Computed values

O8SiTe2 (100) surface (space group P21, #4); DFT-r2SCAN (remark: perhaps lowered by a distortion); E_surf 0.95 J m⁻²
AsBa2Cs3O12W2 (space group P-1, #2); r2SCAN0; computed lowest direct bandgap 6.30 eV; ρ 5.07 g/cm^3; energy relative to competing phases 32 meV/atom
Ba2I2O (space group Ibam, #72); Meep, on r2SCAN+rVV10 with the gap of HSE06; extinction ratio of the wire-grid polariser at a wavelength of 193 nm 23.4 dB; transmission of the wire grid at 193 nm 22 %
HfS8Sn4Ta3 (space group P63/mmc, #194); r2SCAN+rVV10; shear modulus 31 GPa; elastic modulus (E) 81 GPa
COs2Tc2 (space group P63/mmc, #194); DFT-r2SCAN; volume 12.4 A^3/atom
O3SnTi (space group P-31c, #163); r2SCAN, without spin-orbit coupling, over all directions; effective mass of electrons 2.29 m_e
AcBaO6ScZr (space group C2/m, #12); DFT (LDA); shear modulus 86 GPa; elastic modulus (E) 222 GPa
MgAl2As2S (space group Cmc21); DFT-HSE06; volume 22.9 A^3/atom
AsCsIn2Sb (space group Pmmn, #59); DFT-PBEsol; electrical resistivity of a square nanowire 8 nm wide at room temperature 26.6 micro-ohm cm
hollandite O2Ti; r2SCAN+U; shear modulus 42 GPa; elastic modulus (E) 113 GPa; vs measured: O2Ti (P42/mnm): shear modulus 111.6 GPa (Hill average of measured elastic constants); O2Ti (tetragonal): Young's modulus 283 GPa
Mo3C2 (space group Fddd), (100) surface; DFT-r2SCAN; E_surf 1.70 J m⁻²
chalcopyrite BeSiN2 (space group I-42d); DFT-HSE06; net magnetic moment μ 0.00 μB/atom
AuInSb8Zn2 (space group P21, #4), temperature: 600, bands: hse06, carriers: holes, doping: 19; strained cells' levels (r2SCAN, without spin-orbit coupling); valence-band deformation potential 1.9 eV
MoTa (space group Imma, #74); the Boltzmann equation for a metal (on r2SCAN's electron-phonon coupling, with PBEsol's spin-orbit correction); conduction-electron mean free path at room temperature calculated with r2SCAN plus any correction for spin-orbit interaction 12.7 nm; phonon contribution to the electrical resistivity at room temperature 7.21 micro-ohm cm; electrical resistivity of a square nanowire 8 nm wide at room temperature (r2SCAN, with any SOC correction) 14.1 micro-ohm cm; r2SCAN Drude scattering time τ of electrons at room temperature, including any SOC correction 16.0 fs; ρ_max/ρ_min over directions (r2SCAN, SOC-corrected where applicable) 1.58; ρph(300 K) along the best-conducting direction (r2SCAN, SOC-corrected where applicable) 5.91 micro-ohm cm
AsAu2SbTe2 (space group P21/c, #14), temperature: 600, bands: hse06; Boltzmann transport at a constant relaxation time (r2SCAN's bands fitted to HSE06's, with spin-orbit coupling); undoped Seebeck coefficient at 600 K -128 μV/K
GeOs12Si11 (space group P3, #143); r2SCAN, at 300 K with vibrations; V(300 K) from r2SCAN with phonon contributions 13.64 A^3/atom